Calculated properties

[PBEsol] NbSiC2 (R3m): energy of formation = 0.12 eV/atom
[LDA] nickel monoaluminide (R-3m), (11-20) facet, 6.8 Å film: density of states within about 0.2 eV of the Fermi level = 0.693 states/eV per atom
[PBEsol] barium dichloride, (001)-oriented film, about 9 Å thick: electron affinity = 1.59 eV
[PBE] hafnium germanate (F222): static permittivity = 13.5
[PBEsol] TiIrSi2 (P21/m), (010) facet, 8.0 Å film: surface energy = 1.55 J/m2
[Stillinger-Weber (force field)] CdHgZn2Se4 (Pm): volume = 25.2 Å³/atom
[PBEsol] Lu2Pd2In (P4/mbm), (100) facet, 7.5 Å film: surface energy = 1.49 J/m2
[HSE06] Ag4GeCS6 (Cm), (010) facet, 17.7 Å film: electron affinity = 4.52 eV
[RPBE] aluminium nitride (F-43m), (110) facet, 10.9 Å film: ionization energy = 5.53 eV; vs lab value: AlN (P63mc): ionisation energy = 9.5 eV (air-exposed epitaxial film, unchanged after sputter and anneal, synchrotron ARUPS)
[r2SCAN] tetragonal lithium indate, (100) facet, 4.3 Å film: ionization energy = 5.65 eV
[rev-vdW-DF2] Hf2ZrSe5Te (P3m1): density of states within about 0.4 eV of the Fermi level = 0.141 states/eV per atom
[PET-MAD-S 1.6 (machine-learned potential)] RuRhAl2 (P4/mmm): bulk modulus = 198 GPa
[LDA] Li2LuCl5 (I4/m), (100) facet, 4.0 Å film: ionization energy = 6.91 eV
[MS2] 3C-SiC (F-43m): volume = 10.3 Å³/atom; vs lab value: volume = 10.35 Å³/atom (diffraction)
[MACE-MPA-0 (machine-learned potential)] hexagonal Mn3Ga (remark: not the ground state): energy of formation = -0.07 eV/atom
[MACE-MPA-0 (machine-learned potential)] LiY3S3Te2 (P-62m): highest zone-centre vibration of the computed cell = 454.1 cm⁻¹
[PET-OMAD-S (machine-learned potential)] AlGa4AsSb4 (Cm): bulk modulus = 51 GPa
[PBE] ruthenium(IV) sulfide (Pnnm), (001) facet, 14.4 Å film: surface energy = 1.39 J/m2
[optB88-vdW] LiScS2 (R-3m), (11-20) facet, 7.4 Å film: electron affinity = 3.58 eV
[MACE-MPA-0 (machine-learned potential)] MgSiO3 (C2/m), (100) surface, 18.5 Å film: surface energy = 0.20 J/m2
[PBE+D3(BJ)] Mo4S3Se4Te (Pm), neutral Se-site vacancy (V_Se) (site 1 of 4), 24-atom cell, from the pure elements: defect formation energy = 2.86 eV
[r2SCAN] CdH2 (Fm-3m), (111) surface, 11.7 Å film (remark: doubtful: the cells may differ in a second way, such as a distortion that only some of them made, so their differences needn't come from the stated change): distance between the film's outermost nuclei = 11.49 Å, shortest distance between two atoms = 1.724 Å
[PBE0@PBE] 2H-tungsten(IV) telluride (P63/mmc), atomically thin sheet, 3 layers: calculated band gap = 1.96 eV; vs lab value: WTe2 (1T' monolayer, Pmn21): band gap = 0.06 eV (monolayer, film, doped, ARPES)
[PW91] potassium fluoride (Fm-3m), (110) facet, 9.4 Å film (remark: doubtful: it includes the strain energy of another functional's geometry): surface energy = 0.40 J/m2